Calculated properties

With BEEF-vdW, we obtain for the (10-10) surface of hexagonal NiTiSi (P-62m) (10.5 Å thin film) (remark: doubtful: it includes the strain energy of another functional's geometry) a surface energy per unit area of 2.62 J m⁻².
With r2SCAN meta-GGA, we obtain for hexagonal AuV<sub>4</sub>SiC<sub>2</sub> (P-6m2) a density of states N(E) averaged over approximately E<sub>F</sub> ± 0.2 eV of 0.648 states/eV per atom.
Calculations on Pt3In (C2/m) with DFT (PBEsol) yield a density of states N(E) averaged over approximately E<sub>F</sub> ± 0.4 eV of 0.630 states/eV per atom.
With HSE06 hybrid DFT, we obtain for orthorhombic perovskite scandium orthoaluminate a lattice parameter a of 5.212 Å, a length of lattice vector b of 7.209 Å, a c of 4.923 Å, a density ρ of 4.306 g/cm3, a mean nearest-neighbour distance of 1.923 Å and an avg. distance from Sc to its 8 NNs of 2.269 Å. In the lab, it shows a = 5.232, b = 7.205, c = 4.937 Å (283 K, diffraction, on the paper's own axes) and a density of 4.28 g/cm³ (perovskite).
With PET-OMat-S (machine-learned potential), we obtain for Sn2Ge8S2TeSe7 (Pm) an isotropic shear modulus μ (Hill approximation) of 19.77 GPa, a modulus of elasticity (Hill average) of 49.52 GPa, a Γ-point frequency of the computational cell's topmost phonon branch of 247.6 cm-1, a Voigt-Reuss-Hill Poisson ratio ν<sub>VRH</sub> of 0.252, a polycrystalline longitudinal sound velocity of 3.373 km s⁻¹ and an aggregate shear-wave velocity V<sub>S</sub> of 1.941 km s⁻¹.
With HSE06 hybrid DFT, we obtain for Pb substituting for Nb in NbS (P-3m1) (1 in 18) a density of states N(E) averaged over approximately E<sub>F</sub> ± 0.4 eV of 0.450 states/eV per atom.
Calculations on the (110) surface of tetragonal AuTaHf<sub>2</sub> (P4/mmm) (9.5 Å thin film) with HSE06 hybrid DFT yield a calculated band gap E<sub>g</sub> of 0.00 eV.
With DFT-LDA, we obtain for the (100) surface of tetragonal Co<sub>2</sub>LuGe<sub>2</sub> (I4/mmm) (7.7 Å thin film) (remark: doubtful: it includes the strain energy of another functional's geometry) a surface energy per unit area of 2.14 J m⁻².
With HSE06 hybrid DFT, we obtain for trigonal AlInBP<sub>3</sub> (P3m1) a volume of 19.1 A^3/atom.
Calculations on a phosphorus dopant on an oxygen site (site 4 of 4) in orthorhombic GaInCu<sub>2</sub>O<sub>4</sub> (Imm2) (substituted fraction x = 1/16) with r²SCAN+rVV10 (remark: doubtful: the run may have ended in a false, metastable or unconverged electronic or spin state) yield a total magnetic moment per cell of 0.125 μ_B and a maximum local spin moment of 0.023 μ_B.
Calculations on a two-dimensional structure of tetragonal CrCu<sub>2</sub>S<sub>4</sub> (P-42m) (1L nanosheet) with mTASK yield a calculated band gap E<sub>g</sub> of 0.56 eV.
With r2SCAN meta-GGA, we obtain for P substituting for C in TaMoCN (P-3m1) (1 in 8) a lattice parameter a of 2.964 Å, a c of 11.61 Å, a ⟨d⟩ from the doped site to its 6 NNs of 2.377 Å and a volumetric strain based on volume per atom of 2.703 %.
With DD-RSH-CAM, we obtain for a neutral vacant manganese site (site 2 of 2) in triclinic MnLiPO<sub>5</sub> (P-1) (32-atom simulation cell) (remark: doubtful) a calculated widest band gap in the vicinity of the Fermi level of 2.718 eV, a calculated electronic gap between occupied and empty levels of 2.718 eV and a maximum local spin moment of 2.809 μ_B.
Calculations on a neutral vacant ruthenium site in orthorhombic RuSbP (Pmn2<sub>1</sub>) (24-atom supercell, referenced to the pure elements) with PET-MAD-S 1.6 (machine-learned potential) yield an E<sub>f</sub> of 3.15 eV.
Calculations on a silver dopant on a ruthenium site in hexagonal Pt<sub>3</sub>Ru<sub>3</sub>MoTa (P-6m2) (substituted fraction x = 1/9) with r2SCAN meta-GGA yield a substitutional energy of 1.15 eV.
With DFT-LDA, we obtain for a neutral selenium-on-molybdenum antisite defect (next to 2 S, 2 Se and 2 Te) in triclinic Mo<sub>4</sub>SSe<sub>3</sub>Te<sub>4</sub> (P1) (24-atom supercell, referenced to the pure elements) (remark: doubtful: it includes the strain energy of another functional's geometry) an E<sub>f</sub> of 3.86 eV.
With BEEF-vdW, we obtain for the (110) surface of tetragonal AuTiZr<sub>2</sub> (P4/mmm) (6.6 Å thin film) (remark: doubtful: it includes the strain energy of another functional's geometry) a surface energy per unit area of 1.64 J m⁻².
Calculations on As substituting for Te in Pd7SnP2Te2 (I4/mmm) (1 in 4) with DFT-LDA (remark: doubtful: the average over energy may be far from the value at the Fermi level itself, and can even change the other way) yield a density of states N(E) averaged over approximately E<sub>F</sub> ± 0.4 eV of 0.386 states/eV per atom.
Calculations on ZnCd2Hg4STe6 (Cm) with Stillinger-Weber (force field) yield a bulk modulus B<sub>0</sub> of 46 GPa.
With BLYP, we obtain for the (001) surface of orthorhombic Ga<sub>6</sub>VTi<sub>5</sub> (Immm) (17.5 Å thin film) an E<sub>vac</sub> − E<sub>F</sub> of 3.36 eV.
With HSE06 hybrid DFT, we obtain for the (100) surface of orthorhombic InY<sub>3</sub>S (Cmcm) (7.8 Å thin film) (remark: doubtful: it includes the strain energy of another functional's geometry) a surface energy per unit area of 1.15 J m⁻².
With HISS, we obtain for tetragonal AgAuTa (P4/nmm) a density of states N(E) averaged over approximately E<sub>F</sub> ± 0.2 eV of 0.307 states/eV per atom.
Calculations on a neutral Cl interstitial in SnClBr (Pnma) (24-atom cell, from the pure elements) with DFT-LDA yield an E<sub>f</sub> of 0.71 eV.
With DFT (PBEsol), we obtain for Ba4Mg3 (I4/mmm) a volume of 42.6 A^3/atom.
Calculations on a strontium dopant on a sodium site in hexagonal NaH<sub>3</sub>PNO<sub>3</sub> (P6<sub>3</sub>) (substituted fraction x = 1/6) with SevenNet-l3i5 (machine-learned potential) yield a substitutional energy of -2.24 eV.
Calculations on monoclinic GaIn<sub>7</sub>S<sub>8</sub> (Pm) with r2SCAN meta-GGA yield a ΔE<sub>f</sub> of -0.70 eV atom⁻¹.
Calculations on a neutral Pt vacancy in Y7Pt2Se2 (Imm2) (33-atom cell, from the pure elements) with DFT (PBEsol) yield an E<sub>f</sub> of 3.46 eV.
Calculations on the (110) surface of tetragonal IrTiO<sub>4</sub> (I4<sub>1</sub>md) (4.6 Å thin film) with HSE06 hybrid DFT yield a density of states N(E) averaged over approximately E<sub>F</sub> ± 0.2 eV of 0.305 states/eV per atom.
Calculations on the (100) surface of tetragonal Ni<sub>2</sub>PtFe (I-4m2) (3.6 Å thin film) with DFT (PBEsol) yield a total magnetic moment per atom of 1.25 μB/atom.
With HSE12s, we obtain for SrZnSi (P63/mmc) a density of states N(E) averaged over approximately E<sub>F</sub> ± 0.4 eV of 0.166 states/eV per atom.
With r2SCAN meta-GGA, we obtain for Zr substituting for Nb in TiNbWO8 (Amm2) (1 in 4) (remark: doubtful: two programs disagree under PBEsol) a density of states N(E) averaged over approximately E<sub>F</sub> ± 0.4 eV of 0.270 states/eV per atom, a total magnetic moment per cell of 4.995 μ_B and a maximum local spin moment of 0.866 μ_B.
With HSE06 hybrid DFT, we obtain for a scandium dopant on a cobalt site in full-Heusler Co<sub>2</sub>MnSi (substituted fraction x = 1/16) a density of states N(E) averaged over approximately E<sub>F</sub> ± 0.4 eV of 0.268 states/eV per atom, a spin polarisation of the electronic states near the Fermi level of 12.80 %, a total magnetic moment per cell of 40.7 μ_B and a maximum local spin moment of 3.546 μ_B.